First-principles data

1. geikielite (TiMgO3) (R-3): r2SCAN+U bulk modulus 179 GPa [expt.: bulk modulus = 161 GPa (single crystal, high-pressure single-crystal X-ray diffraction)]
2. Na7O2(PO4) (Pna21): PBEsol bulk modulus 46 GPa
3. triclinic CuCa2Cl5 (P-1): r2SCAN+rVV10 bulk modulus 24 GPa
4. tetragonal Bi16TcBa39O16 (I4/mmm): r2SCAN+rVV10 bulk modulus 39 GPa
5. cubic Zn2Ni20MoB6 (F-43m): r2SCAN bulk modulus 245 GPa
6. hexagonal Mg11Sc4Si (P-6m2): r2SCAN bulk modulus 45 GPa
7. tetragonal Co3HfMgCaNaSi3 (P4/nmm): r2SCAN+rVV10 bulk modulus 45 GPa
8. tetragonal AlAuPd6 (P4/mmm): r2SCAN bulk modulus 178 GPa
9. Sc6Nb12C17 (P-31m): r2SCAN bulk modulus 238 GPa
10. orthorhombic GeSi2 (Cmcm): r2SCAN bulk modulus 89 GPa
11. Ge28Sb3 (R3m): r2SCAN+rVV10 bulk modulus 65 GPa
12. hexagonal Ru3B2 (P6_3/mmc): r2SCAN bulk modulus 319 GPa
13. trigonal Al2SiS2 (P-3m1): r2SCAN+D4 bulk modulus 37 GPa
14. cubic AlY4Se3 (Pm-3m): r2SCAN bulk modulus 73 GPa
15. hexagonal Ti5GeSb3 (P6_3/mcm): PBEsol bulk modulus 128 GPa
16. tetragonal CdSb2O4 (P4_2/mbc): r2SCAN bulk modulus 43 GPa
17. Mn5AlB6 (Pmmm): r2SCAN bulk modulus 181 GPa
18. monoclinic Al3Pt17Fe10 (P2/m): r2SCAN bulk modulus 217 GPa
19. monoclinic GaInNa2Se4 (P2/m): r2SCAN bulk modulus 37 GPa
20. rhombohedral Al8Pt4LiNa (R-3m): r2SCAN bulk modulus 66 GPa
21. orthorhombic FeVB6 (Pmn2_1): r2SCAN bulk modulus 281 GPa
22. TiPd2 (Immm): r2SCAN bulk modulus 178 GPa
23. CaInTe2 (P4/mmm): r2SCAN+rVV10 bulk modulus 44 GPa
24. tetragonal SnMg7ScCa (P4/nmm): r2SCAN bulk modulus 25 GPa
25. rhombohedral Cu3S2 (R3m): PBEsol bulk modulus 102 GPa
26. antiperovskite InCo3N: r2SCAN bulk modulus 215 GPa
27. orthorhombic Pd3AsP3Se2 (Pbcn): r2SCAN bulk modulus 89 GPa
28. monoclinic Al2NiBe2GeO8 (P2_1/c): r2SCAN+U bulk modulus 226 GPa
29. rhombohedral BeCo3Si2P2 (R-3m): r2SCAN bulk modulus 185 GPa
30. trigonal Hf2RbN3 (P-3m1): PBEsol bulk modulus 141 GPa
31. CuIrTe4 (P2/m): r2SCAN+rVV10 bulk modulus 81 GPa
32. monoclinic CuAl2O4H (P2_1/c): r2SCAN+D4 bulk modulus 159 GPa